Relaxed structures from a DFT study of vanadium (V, which isn't a vacancy) on Hf's site in HfO2 (Pca21)

They can include metastable forms and reference structures, such as a clean host or a free molecule. Learned potentials proposed many of the starting structures, and made any amorphous part.

A periodic cell (Hf31O64V, atomic moments summing to 0.9 μB), relaxed in r2SCAN with forces of up to 0.17 eV/Å left:
96
Lattice="10.4923 0 0 5.2462 -10.0601 0 5.2462 0 -10.1175" pbc="T T T"
Hf 15.902 -8.883 -10.107
Hf 13.288 -6.191 -10.107
Hf 18.54 -6.242 -10.089
Hf 15.912 -3.857 -10.108
Hf 10.671 -3.847 -10.107
Hf 8.021 -1.173 -10.089
Hf 13.3 -1.157 -10.113
V 10.777 -8.777 -10.026
O 19.82 -9.823 -8.902
O 17.173 -5.222 -8.85
O 14.548 -9.881 -8.846
O 11.916 -5.224 -8.832
O 9.303 -4.845 -8.841
O 14.54 -4.845 -8.841
O 6.682 -0.189 -8.822
O 11.922 -0.182 -8.843
O 11.183 -7.918 -8.426
O 16.453 -7.877 -8.318
O 8.582 -7.187 -8.28
O 13.812 -7.217 -8.317
O 5.964 -2.85 -8.313
O 11.212 -2.853 -8.313
O 8.587 -2.18 -8.311
O 13.835 -2.157 -8.3
Hf 12.971 -8.911 -7.577
Hf 18.212 -8.887 -7.595
Hf 10.317 -6.182 -7.568
Hf 15.565 -6.211 -7.573
Hf 7.694 -3.853 -7.576
Hf 12.951 -3.84 -7.569
Hf 10.337 -1.18 -7.577
Hf 5.081 -1.141 -7.62
O 9.085 -9.872 -6.337
O 14.325 -9.881 -6.328
O 6.443 -5.216 -6.317
O 11.691 -5.202 -6.31
O 9.076 -4.855 -6.324
O 14.313 -4.851 -6.31
O 6.455 -0.182 -6.318
O 11.709 -0.192 -6.307
O 7.171 -7.886 -5.788
O 12.39 -7.863 -5.831
O 9.79 -7.215 -5.793
O 15.026 -7.221 -5.787
O 7.17 -2.864 -5.773
O 12.412 -2.847 -5.777
O 4.546 -2.17 -5.786
O 9.79 -2.181 -5.79
Hf 10.668 -8.89 -5.046
Hf 15.925 -8.888 -5.05
Hf 8.041 -6.214 -5.047
Hf 13.29 -6.212 -5.043
Hf 5.412 -3.846 -5.045
Hf 10.671 -3.842 -5.03
Hf 8.05 -1.181 -5.046
Hf 13.302 -1.173 -5.047
O 9.289 -9.874 -3.79
O 14.546 -9.877 -3.809
O 6.667 -5.221 -3.781
O 11.921 -5.216 -3.784
O 9.292 -4.853 -3.792
O 14.546 -4.854 -3.777
O 6.671 -0.189 -3.79
O 11.921 -0.2 -3.744
O 5.96 -7.873 -3.281
O 11.198 -7.874 -3.269
O 3.336 -2.193 -3.263
O 8.588 -2.185 -3.263
O 8.569 -7.209 -3.243
O 13.83 -7.217 -3.246
O 5.957 -2.851 -3.249
O 11.199 -2.857 -3.233
Hf 7.667 -8.872 -2.49
Hf 12.945 -8.897 -2.518
Hf 5.09 -6.222 -2.512
Hf 10.319 -6.207 -2.522
Hf 12.943 -3.863 -2.514
Hf 7.699 -3.847 -2.52
Hf 5.06 -1.18 -2.517
Hf 10.308 -1.148 -2.482
O 14.228 -9.954 -1.32
O 9.024 -9.898 -1.255
O 6.446 -5.212 -1.251
O 11.692 -5.218 -1.253
O 9.071 -4.844 -1.258
O 6.397 -0.175 -1.254
O 3.824 -4.914 -1.244
O 1.1 -0.062 -1.179
O 7.133 -7.855 -0.709
O 12.398 -7.884 -0.723
O 4.583 -7.337 -0.694
O 9.765 -7.22 -0.733
O 1.907 -2.831 -0.74
O 7.162 -2.848 -0.724
O 4.521 -2.199 -0.729
O 9.785 -2.192 -0.712

A periodic cell (Hf31O64V, charge -2, net moment 3 μB), relaxed in HSE06:
96
Lattice="10.4923 0 0 5.2462 -10.0601 0 5.2462 0 -10.1175" pbc="T T T"
Hf 15.919 -3.871 -10.109
V 10.812 -8.797 -9.927
O 14.507 -9.87 -8.869
O 19.73 -9.872 -8.868
O 11.872 -0.203 -8.87
O 11.897 -5.222 -8.848
O 17.145 -5.23 -8.847
O 9.275 -4.826 -8.849
O 14.524 -4.838 -8.845
O 6.661 -0.216 -8.812
O 16.442 -7.903 -8.301
O 8.561 -7.172 -8.27
O 13.824 -7.204 -8.316
O 5.945 -2.863 -8.302
O 11.201 -2.864 -8.305
O 8.574 -2.176 -8.305
O 13.824 -2.181 -8.293
O 11.203 -7.877 -8.092
Hf 12.925 -8.884 -7.579
Hf 18.215 -8.906 -7.63
Hf 10.313 -6.191 -7.56
Hf 15.573 -6.207 -7.594
Hf 7.689 -3.857 -7.59
Hf 12.948 -3.86 -7.58
Hf 10.309 -1.172 -7.61
Hf 5.073 -1.131 -7.627
O 11.728 -0.202 -6.355
O 9.098 -9.857 -6.329
O 14.345 -9.878 -6.344
O 6.45 -5.222 -6.318
O 11.708 -5.215 -6.307
O 9.07 -4.833 -6.307
O 14.331 -4.841 -6.317
O 6.464 -0.199 -6.305
O 7.184 -7.898 -5.794
O 15.042 -7.202 -5.792
O 7.168 -2.863 -5.776
O 12.418 -2.864 -5.766
O 4.548 -2.165 -5.777
O 9.8 -2.171 -5.795
O 12.455 -7.92 -5.701
O 9.804 -7.173 -5.723
Hf 10.673 -8.88 -5.054
Hf 15.927 -8.898 -5.088
Hf 8.052 -1.174 -5.06
Hf 13.3 -1.168 -5.064
Hf 8.035 -6.215 -5.039
Hf 13.304 -6.206 -5.036
Hf 5.418 -3.854 -5.045
Hf 10.663 -3.845 -5.035
O 9.282 -9.877 -3.803
O 14.537 -9.863 -3.83
O 6.681 -5.195 -3.792
O 11.911 -5.22 -3.788
O 14.539 -4.854 -3.78
O 9.295 -4.85 -3.785
O 6.663 -0.199 -3.786
O 11.895 -0.182 -3.83
O 5.951 -7.875 -3.302
O 3.32 -2.171 -3.252
O 8.587 -2.199 -3.296
O 11.179 -7.902 -3.231
O 8.57 -7.204 -3.238
O 13.811 -7.199 -3.238
O 11.193 -2.861 -3.234
O 5.945 -2.849 -3.245
Hf 7.648 -8.889 -2.498
Hf 12.95 -8.902 -2.519
Hf 5.07 -6.254 -2.462
Hf 10.32 -6.213 -2.523
Hf 12.942 -3.856 -2.515
Hf 7.701 -3.846 -2.525
Hf 5.066 -1.162 -2.524
Hf 10.322 -1.137 -2.49
O 14.204 -10.019 -1.374
O 9.081 -9.848 -1.27
O 6.453 -5.19 -1.261
O 11.711 -5.231 -1.268
O 3.836 -4.813 -1.257
O 9.075 -4.845 -1.264
O 1.27 -0.26 -1.305
O 6.405 -0.175 -1.263
O 7.19 -7.841 -0.77
O 12.411 -7.911 -0.704
O 4.524 -7.178 -0.725
O 9.808 -7.175 -0.704
O 1.928 -2.885 -0.695
O 7.152 -2.845 -0.727
O 4.526 -2.158 -0.719
O 9.79 -2.205 -0.711
Hf 10.645 -8.884 -0.004
Hf 8.024 -6.209 -0.005
Hf 13.334 -6.241 0.001
Hf 5.406 -3.844 0
Hf 8.052 -1.155 0.001
Hf 2.751 -1.14 -0.015

A periodic cell (Hf31O64V, charge -3), relaxed in HSE06:
96
Lattice="10.4923 0 0 5.2462 -10.0601 0 5.2462 0 -10.1175" pbc="T T T"
Hf 15.896 -3.883 -10.114
Hf 10.657 -3.82 -10.11
Hf 13.154 -6.33 -10.012
V 10.909 -8.377 -9.658
O 14.509 -9.852 -8.899
O 19.75 -9.804 -8.903
O 9.272 -4.805 -8.873
O 11.882 -0.178 -8.899
O 6.638 -0.12 -8.887
O 17.149 -5.219 -8.846
O 11.914 -5.133 -8.797
O 14.531 -4.829 -8.826
O 16.425 -7.891 -8.302
O 8.569 -7.159 -8.281
O 5.956 -2.83 -8.313
O 11.212 -2.824 -8.309
O 8.563 -2.145 -8.303
O 13.839 -2.133 -8.306
O 13.774 -7.135 -8.166
Hf 18.222 -8.894 -7.651
Hf 5.095 -1.077 -7.672
Hf 12.905 -8.879 -7.572
O 11.007 -8.128 -7.609
Hf 10.362 -6.222 -7.587
Hf 15.586 -6.182 -7.578
Hf 7.704 -3.844 -7.601
Hf 12.983 -3.822 -7.573
Hf 10.31 -1.149 -7.628
O 9.11 -9.855 -6.357
O 14.374 -9.868 -6.369
O 11.75 -0.2 -6.393
O 6.471 -5.211 -6.314
O 11.75 -5.239 -6.3
O 9.103 -4.833 -6.343
O 14.358 -4.808 -6.304
O 6.524 -0.272 -6.32
O 7.204 -7.893 -5.812
O 15.077 -7.163 -5.76
O 7.197 -2.889 -5.762
O 12.422 -2.865 -5.764
O 4.562 -2.158 -5.8
O 9.816 -2.17 -5.805
O 12.534 -7.966 -5.577
O 9.81 -7.107 -5.626
Hf 10.698 -8.852 -5.129
Hf 15.93 -8.895 -5.123
Hf 8.068 -1.176 -5.072
Hf 13.32 -1.163 -5.095
Hf 8.043 -6.203 -5.04
Hf 13.322 -6.19 -5.026
Hf 10.671 -3.866 -5.047
Hf 5.431 -3.835 -5.042
O 14.535 -9.86 -3.859
O 11.888 -0.18 -3.893
O 9.285 -9.867 -3.848
O 6.679 -5.199 -3.767
O 11.913 -5.214 -3.78
O 9.289 -4.845 -3.786
O 14.551 -4.85 -3.778
O 6.656 -0.197 -3.81
O 5.936 -7.889 -3.34
O 3.324 -2.169 -3.276
O 8.582 -2.207 -3.296
O 11.145 -7.912 -3.206
O 8.533 -7.194 -3.211
O 13.81 -7.169 -3.2
O 11.188 -2.865 -3.24
O 5.943 -2.842 -3.241
Hf 7.628 -8.927 -2.554
Hf 12.939 -8.887 -2.552
Hf 5.071 -1.14 -2.556
Hf 5.091 -6.255 -2.47
Hf 10.27 -6.223 -2.497
Hf 7.711 -3.855 -2.494
Hf 12.936 -3.845 -2.515
Hf 10.316 -1.135 -2.504
O 14.202 -10.013 -1.416
O 1.365 -0.373 -1.409
O 9.097 -9.82 -1.298
O 11.694 -5.247 -1.261
O 3.831 -4.821 -1.272
O 6.415 -0.172 -1.286
O 6.43 -5.187 -1.225
O 9.06 -4.847 -1.249
O 7.047 -7.869 -0.865
O 12.402 -7.891 -0.712
O 4.526 -7.197 -0.726
O 1.941 -2.917 -0.677
O 7.157 -2.82 -0.726
O 9.799 -2.194 -0.719
O 4.521 -2.144 -0.74
O 9.727 -7.191 -0.649
Hf 10.652 -8.882 -0.028
Hf 13.333 -6.212 -0.01
Hf 2.745 -1.124 -0.045
Hf 8.071 -1.121 -0.025

A periodic cell (Hf31O64V, charge -3, net moment 2 μB), relaxed in HSE06 with forces of up to 0.18 eV/Å left:
96
Lattice="10.4923 0 0 5.2462 -10.0601 0 5.2462 0 -10.1175" pbc="T T T"
Hf 15.896 -8.873 -10.114
Hf 10.647 -3.88 -10.115
Hf 13.279 -1.165 -10.113
Hf 18.719 -6.266 -10.038
V 10.741 -8.738 -9.914
O 14.489 -9.843 -8.865
O 19.698 -9.844 -8.866
O 11.904 -5.174 -8.857
O 17.119 -5.236 -8.86
O 14.509 -4.818 -8.856
O 11.85 -0.208 -8.862
O 9.188 -4.662 -8.799
O 6.63 -0.194 -8.832
O 16.419 -7.916 -8.27
O 13.806 -7.178 -8.308
O 5.936 -2.849 -8.296
O 11.196 -2.841 -8.29
O 13.825 -2.146 -8.28
O 8.517 -7.151 -8.187
O 8.535 -2.102 -8.247
O 11.195 -7.901 -8.059
Hf 12.916 -8.881 -7.584
Hf 18.193 -8.918 -7.609
Hf 10.3 -6.169 -7.627
Hf 15.579 -6.188 -7.616
Hf 7.67 -3.836 -7.584
Hf 12.951 -3.832 -7.589
Hf 10.295 -1.162 -7.603
Hf 5.077 -1.105 -7.629
O 14.347 -9.852 -6.326
O 9.109 -9.847 -6.32
O 6.463 -5.206 -6.33
O 11.726 -5.195 -6.34
O 9.082 -4.823 -6.298
O 14.355 -4.81 -6.34
O 6.478 -0.202 -6.297
O 11.733 -0.197 -6.348
O 7.194 -7.9 -5.777
O 15.06 -7.173 -5.8
O 12.432 -2.855 -5.755
O 4.559 -2.15 -5.772
O 9.814 -2.15 -5.768
O 12.461 -7.91 -5.713
O 9.822 -7.165 -5.689
O 7.179 -2.853 -5.737
Hf 15.929 -8.885 -5.087
Hf 13.3 -6.18 -5.094
Hf 5.428 -3.84 -5.053
Hf 10.668 -3.849 -5.051
Hf 10.701 -8.862 -5.032
Hf 8.061 -6.216 -5.048
Hf 8.059 -1.15 -5.034
Hf 13.316 -1.162 -5.048
O 9.304 -9.873 -3.791
O 14.571 -9.859 -3.804
O 6.68 -5.187 -3.809
O 11.91 -5.214 -3.816
O 9.296 -4.837 -3.784
O 14.524 -4.824 -3.797
O 6.706 -0.164 -3.755
O 11.911 -0.17 -3.833
O 5.977 -7.867 -3.325
O 13.8 -7.18 -3.348
O 8.593 -2.2 -3.277
O 11.201 -7.893 -3.19
O 8.578 -7.195 -3.226
O 11.208 -2.864 -3.232
O 5.948 -2.844 -3.235
O 3.328 -2.158 -3.231
Hf 7.656 -8.887 -2.495
Hf 5.052 -6.253 -2.534
Hf 10.327 -6.195 -2.522
Hf 7.701 -3.856 -2.526
Hf 12.944 -3.862 -2.508
Hf 10.332 -1.15 -2.481
Hf 5.089 -1.149 -2.505
Hf 13.012 -8.824 -2.447
O 14.224 -10.045 -1.35
O 9.099 -9.835 -1.262
O 6.453 -5.24 -1.277
O 11.705 -5.197 -1.304
O 3.878 -4.841 -1.254
O 9.071 -4.841 -1.267
O 1.306 -0.285 -1.323
O 6.425 -0.169 -1.245
O 4.392 -7.387 -1.003
O 7.176 -7.858 -0.756
O 9.8 -7.162 -0.69
O 1.948 -2.894 -0.677
O 7.148 -2.866 -0.721
O 4.531 -2.152 -0.697
O 9.795 -2.208 -0.694
O 12.399 -7.897 -0.645
Hf 8.012 -6.204 -0.017
Hf 10.682 -3.887 -0.002
Hf 2.751 -1.134 -0.006

A periodic cell (Hf31O64V, charge -3, net moment 2 μB), relaxed in HSE06 with forces of up to 0.13 eV/Å left:
96
Lattice="10.4923 0 0 5.2462 -10.0601 0 5.2462 0 -10.1175" pbc="T T T"
Hf 18.576 -6.23 -10.112
Hf 15.926 -3.873 -10.11
Hf 10.655 -3.835 -10.116
Hf 13.293 -1.158 -10.114
V 10.809 -8.806 -9.93
O 14.501 -9.866 -8.88
O 19.721 -9.877 -8.868
O 9.271 -4.823 -8.853
O 14.519 -4.844 -8.856
O 11.876 -0.192 -8.868
O 11.886 -5.242 -8.844
O 17.14 -5.233 -8.833
O 6.656 -0.233 -8.8
O 16.439 -7.904 -8.301
O 8.559 -7.17 -8.264
O 13.822 -7.203 -8.316
O 5.943 -2.875 -8.302
O 11.194 -2.861 -8.31
O 8.569 -2.173 -8.313
O 13.819 -2.176 -8.289
O 11.201 -7.881 -8.091
Hf 12.923 -8.884 -7.581
Hf 18.216 -8.905 -7.619
Hf 10.316 -6.182 -7.558
Hf 15.572 -6.205 -7.595
Hf 12.942 -3.863 -7.583
Hf 7.691 -3.847 -7.586
Hf 10.311 -1.164 -7.618
Hf 5.07 -1.138 -7.62
O 14.347 -9.878 -6.348
O 9.115 -9.844 -6.329
O 6.457 -5.23 -6.311
O 11.723 -5.239 -6.293
O 9.076 -4.831 -6.312
O 14.338 -4.846 -6.321
O 6.472 -0.197 -6.294
O 11.739 -0.225 -6.347
O 7.187 -7.9 -5.792
O 15.039 -7.203 -5.788
O 7.168 -2.864 -5.773
O 12.419 -2.875 -5.769
O 4.551 -2.165 -5.77
O 9.792 -2.174 -5.811
O 12.452 -7.921 -5.699
O 9.805 -7.175 -5.722
Hf 15.934 -8.9 -5.092
Hf 8.053 -1.17 -5.066
Hf 13.301 -1.167 -5.065
Hf 10.672 -8.879 -5.048
Hf 8.036 -6.207 -5.045
Hf 13.304 -6.203 -5.032
Hf 5.417 -3.859 -5.045
Hf 10.67 -3.838 -5.043
O 9.277 -9.874 -3.803
O 14.534 -9.862 -3.837
O 6.676 -5.208 -3.784
O 11.911 -5.214 -3.782
O 14.535 -4.855 -3.783
O 9.293 -4.847 -3.794
O 6.662 -0.204 -3.781
O 11.89 -0.179 -3.821
O 5.95 -7.877 -3.304
O 3.315 -2.164 -3.251
O 8.587 -2.196 -3.298
O 11.177 -7.898 -3.226
O 8.571 -7.199 -3.241
O 13.809 -7.2 -3.228
O 5.942 -2.853 -3.25
O 11.191 -2.859 -3.24
Hf 7.651 -8.882 -2.501
Hf 12.944 -8.904 -2.517
Hf 5.069 -6.252 -2.457
Hf 10.322 -6.198 -2.524
Hf 7.698 -3.842 -2.534
Hf 12.938 -3.847 -2.504
Hf 5.065 -1.161 -2.525
Hf 10.324 -1.137 -2.499
O 14.203 -10.027 -1.381
O 9.085 -9.838 -1.274
O 11.728 -5.26 -1.252
O 6.456 -5.186 -1.256
O 3.844 -4.811 -1.258
O 9.074 -4.844 -1.275
O 1.266 -0.252 -1.304
O 6.411 -0.187 -1.251
O 7.188 -7.83 -0.776
O 12.416 -7.918 -0.7
O 4.52 -7.172 -0.721
O 9.807 -7.175 -0.709
O 1.929 -2.881 -0.698
O 7.151 -2.845 -0.738
O 4.524 -2.161 -0.732
O 9.79 -2.202 -0.712
Hf 10.648 -8.881 -0.006
Hf 8.028 -6.198 -0.009
Hf 2.755 -1.133 -0.019

A periodic cell (Hf31O64V, charge +1), relaxed in DD-RSH-CAM with forces of up to 0.21 eV/Å left:
96
Lattice="10.4923 0 0 5.2462 -10.0601 0 5.2462 0 -10.1175" pbc="T T T"
Hf 15.908 -8.869 -10.084
Hf 13.296 -6.194 -10.076
Hf 10.671 -3.877 -10.1
Hf 15.892 -3.843 -10.107
V 10.809 -8.766 -9.97
Hf 18.45 -6.211 -10.03
Hf 8.046 -1.211 -10.047
O 20.015 -9.806 -9.068
O 14.61 -9.906 -8.841
O 11.924 -5.206 -8.815
O 17.16 -5.191 -8.829
O 9.301 -4.853 -8.837
O 14.54 -4.837 -8.83
O 6.766 -0.157 -8.807
O 12.002 -0.122 -8.828
O 11.218 -7.892 -8.444
O 11.255 -2.82 -8.363
O 16.476 -7.827 -8.33
O 8.601 -7.181 -8.29
O 13.848 -7.209 -8.306
O 6.004 -2.819 -8.344
O 8.636 -2.195 -8.308
O 13.873 -2.122 -8.32
Hf 13.015 -8.898 -7.559
Hf 7.71 -3.838 -7.55
Hf 12.966 -3.81 -7.56
Hf 10.376 -1.181 -7.554
Hf 5.128 -1.131 -7.638
Hf 18.195 -8.824 -7.548
Hf 10.329 -6.165 -7.543
Hf 15.562 -6.189 -7.539
O 9.098 -9.865 -6.405
O 14.346 -9.882 -6.328
O 6.446 -5.189 -6.305
O 11.694 -5.172 -6.296
O 9.081 -4.861 -6.318
O 14.308 -4.844 -6.3
O 6.472 -0.165 -6.322
O 11.714 -0.161 -6.282
O 7.144 -7.863 -5.79
O 12.373 -7.845 -5.844
O 9.767 -7.221 -5.805
O 15.014 -7.214 -5.774
O 7.157 -2.844 -5.791
O 12.393 -2.813 -5.804
O 4.537 -2.152 -5.82
O 9.784 -2.186 -5.809
Hf 10.659 -8.892 -5.054
Hf 5.403 -3.808 -5.052
Hf 13.3 -1.153 -5.054
Hf 15.907 -8.883 -5.021
Hf 8.041 -6.206 -5.034
Hf 13.272 -6.205 -5.034
Hf 10.668 -3.825 -5.005
Hf 8.049 -1.175 -5.048
O 9.273 -9.878 -3.812
O 14.529 -9.882 -3.829
O 6.649 -5.211 -3.781
O 11.923 -5.205 -3.768
O 9.287 -4.875 -3.791
O 14.54 -4.844 -3.786
O 6.649 -0.194 -3.797
O 11.91 -0.191 -3.708
O 5.963 -7.858 -3.26
O 11.192 -7.862 -3.298
O 5.963 -2.85 -3.261
O 3.34 -2.216 -3.307
O 8.608 -2.227 -3.315
O 8.555 -7.218 -3.235
O 13.85 -7.223 -3.239
O 11.212 -2.857 -3.232
Hf 5.096 -6.176 -2.591
Hf 7.652 -8.866 -2.459
Hf 12.91 -8.9 -2.534
Hf 10.313 -6.213 -2.513
Hf 7.706 -3.85 -2.526
Hf 12.938 -3.856 -2.499
Hf 5.035 -1.189 -2.522
Hf 10.271 -1.149 -2.478
O 8.823 -0.043 -1.429
O 8.958 -9.959 -1.26
O 9.056 -4.864 -1.254
O 6.427 -5.272 -1.239
O 11.67 -5.201 -1.235
O 3.817 -5.046 -1.238
O 6.314 -0.156 -1.243
O 6.21 -10.036 -1.122
O 7.137 -2.867 -0.758
O 1.889 -2.817 -0.754
O 4.492 -2.272 -0.77
O 12.423 -7.866 -0.737
O 9.758 -7.237 -0.746
O 9.755 -2.221 -0.739
O 7.171 -7.92 -0.598
O 4.649 -7.613 -0.607
Hf 8.01 -1.197 -0.013

A periodic cell (Hf31O64V, net moment 1 μB), relaxed in DD-RSH-CAM with forces of up to 0.18 eV/Å left:
96
Lattice="10.4923 0 0 5.2462 -10.0601 0 5.2462 0 -10.1175" pbc="T T T"
Hf 15.895 -8.879 -10.099
Hf 13.297 -6.187 -10.074
Hf 10.67 -3.858 -10.097
Hf 15.905 -3.847 -10.104
Hf 8.004 -1.169 -10.088
V 10.84 -8.718 -10.017
Hf 18.498 -6.233 -10.046
O 19.846 -9.822 -8.96
O 14.549 -9.883 -8.856
O 6.685 -0.114 -8.853
O 11.933 -5.189 -8.824
O 17.172 -5.198 -8.837
O 9.305 -4.849 -8.838
O 14.551 -4.845 -8.832
O 11.926 -0.162 -8.85
O 11.222 -7.861 -8.336
O 16.474 -7.859 -8.33
O 8.58 -7.171 -8.268
O 13.852 -7.201 -8.298
O 5.987 -2.813 -8.341
O 11.224 -2.834 -8.335
O 8.592 -2.169 -8.318
O 13.847 -2.15 -8.311
Hf 12.968 -8.876 -7.57
Hf 18.224 -8.879 -7.603
Hf 10.333 -6.188 -7.551
Hf 15.58 -6.205 -7.552
Hf 7.708 -3.836 -7.561
Hf 12.96 -3.825 -7.556
Hf 10.34 -1.169 -7.581
Hf 5.086 -1.112 -7.646
O 9.094 -9.87 -6.357
O 14.342 -9.876 -6.338
O 6.448 -5.194 -6.309
O 11.697 -5.192 -6.297
O 9.073 -4.853 -6.31
O 14.316 -4.85 -6.303
O 6.466 -0.172 -6.335
O 11.72 -0.18 -6.318
O 7.164 -7.881 -5.799
O 12.402 -7.871 -5.791
O 9.785 -7.208 -5.773
O 15.03 -7.21 -5.771
O 7.157 -2.848 -5.785
O 12.398 -2.839 -5.784
O 4.535 -2.164 -5.813
O 9.785 -2.185 -5.814
Hf 15.923 -8.893 -5.052
Hf 5.408 -3.823 -5.052
Hf 8.054 -1.174 -5.057
Hf 13.299 -1.17 -5.058
Hf 10.663 -8.893 -5.049
Hf 8.04 -6.218 -5.039
Hf 13.286 -6.207 -5.029
Hf 10.661 -3.836 -5.016
O 9.279 -9.887 -3.8
O 14.539 -9.883 -3.832
O 6.655 -5.218 -3.777
O 11.922 -5.211 -3.773
O 9.291 -4.874 -3.784
O 14.547 -4.857 -3.78
O 6.658 -0.196 -3.801
O 11.914 -0.191 -3.762
O 5.965 -7.874 -3.266
O 11.189 -7.878 -3.273
O 5.958 -2.856 -3.256
O 3.336 -2.209 -3.286
O 8.6 -2.221 -3.31
O 8.559 -7.219 -3.232
O 13.845 -7.217 -3.224
O 11.209 -2.859 -3.235
Hf 5.099 -6.203 -2.551
Hf 7.661 -8.893 -2.489
Hf 12.926 -8.904 -2.53
Hf 10.314 -6.217 -2.511
Hf 12.94 -3.865 -2.5
Hf 7.705 -3.849 -2.52
Hf 5.05 -1.191 -2.517
Hf 10.295 -1.148 -2.481
O 14.135 -10.059 -1.403
O 9.006 -9.923 -1.263
O 9.06 -4.859 -1.251
O 6.353 -0.158 -1.258
O 6.436 -5.256 -1.236
O 11.68 -5.211 -1.242
O 3.824 -4.995 -1.241
O 1.082 -0.068 -1.194
O 4.494 -2.233 -0.752
O 12.414 -7.879 -0.728
O 9.762 -7.222 -0.731
O 7.14 -2.855 -0.75
O 1.903 -2.837 -0.745
O 9.765 -2.216 -0.732
O 7.168 -7.908 -0.631
O 4.617 -7.477 -0.609
Hf 8.035 -1.166 -0.001

A periodic cell (Hf31O64V, charge -1, net moment 2 μB), relaxed in DD-RSH-CAM:
96
Lattice="10.4923 0 0 5.2462 -10.0601 0 5.2462 0 -10.1175" pbc="T T T"
Hf 15.897 -8.886 -10.107
Hf 13.262 -6.221 -10.102
Hf 18.566 -6.247 -10.095
Hf 15.91 -3.866 -10.099
Hf 10.659 -3.839 -10.099
Hf 8.001 -1.155 -10.109
Hf 13.304 -1.153 -10.112
V 10.724 -8.87 -10.032
O 14.515 -9.88 -8.856
O 19.783 -9.853 -8.881
O 11.9 -0.182 -8.855
O 11.921 -5.193 -8.842
O 17.165 -5.212 -8.845
O 9.302 -4.854 -8.839
O 14.54 -4.85 -8.837
O 6.639 -0.174 -8.841
O 11.228 -7.866 -8.339
O 16.456 -7.886 -8.318
O 8.579 -7.191 -8.28
O 13.838 -7.21 -8.318
O 5.964 -2.85 -8.315
O 11.21 -2.847 -8.307
O 8.579 -2.179 -8.316
O 13.835 -2.167 -8.311
Hf 12.928 -8.881 -7.588
Hf 18.21 -8.894 -7.598
Hf 10.338 -6.216 -7.575
Hf 15.578 -6.208 -7.578
Hf 7.702 -3.857 -7.573
Hf 12.956 -3.845 -7.571
Hf 10.317 -1.171 -7.584
Hf 5.079 -1.146 -7.609
O 9.081 -9.881 -6.329
O 14.321 -9.885 -6.33
O 6.447 -5.207 -6.313
O 11.7 -5.201 -6.315
O 9.072 -4.854 -6.309
O 14.321 -4.854 -6.31
O 6.45 -0.173 -6.316
O 11.707 -0.184 -6.326
O 7.164 -7.884 -5.798
O 12.401 -7.875 -5.791
O 9.789 -7.21 -5.779
O 15.026 -7.214 -5.794
O 7.16 -2.853 -5.781
O 12.407 -2.852 -5.777
O 4.537 -2.179 -5.787
O 9.784 -2.18 -5.794
Hf 15.917 -8.888 -5.061
Hf 10.664 -8.886 -5.036
Hf 8.038 -6.212 -5.04
Hf 13.295 -6.209 -5.037
Hf 5.415 -3.854 -5.033
Hf 10.663 -3.85 -5.036
Hf 8.046 -1.178 -5.045
Hf 13.296 -1.176 -5.045
O 9.296 -9.896 -3.794
O 14.547 -9.884 -3.807
O 6.686 -5.196 -3.783
O 11.92 -5.208 -3.788
O 9.302 -4.861 -3.782
O 14.549 -4.87 -3.771
O 6.677 -0.177 -3.788
O 11.914 -0.178 -3.783
O 5.964 -7.87 -3.294
O 11.206 -7.882 -3.256
O 8.585 -7.218 -3.255
O 13.828 -7.219 -3.254
O 5.963 -2.844 -3.253
O 3.34 -2.19 -3.258
O 8.594 -2.187 -3.269
O 11.21 -2.85 -3.246
Hf 7.662 -8.873 -2.483
Hf 12.962 -8.897 -2.505
Hf 5.078 -6.251 -2.463
Hf 10.322 -6.214 -2.51
Hf 12.946 -3.862 -2.508
Hf 7.705 -3.846 -2.508
Hf 5.073 -1.176 -2.512
Hf 10.331 -1.15 -2.486
O 9.063 -9.882 -1.263
O 14.282 -9.937 -1.304
O 6.44 -5.19 -1.251
O 11.694 -5.213 -1.26
O 9.062 -4.866 -1.254
O 6.429 -0.172 -1.26
O 3.823 -4.867 -1.244
O 1.195 -0.153 -1.23
O 7.122 -7.852 -0.749
O 12.387 -7.89 -0.722
O 4.526 -7.26 -0.711
O 9.768 -7.215 -0.726
O 1.906 -2.852 -0.726
O 7.149 -2.837 -0.727
O 4.515 -2.177 -0.727
O 9.777 -2.202 -0.724
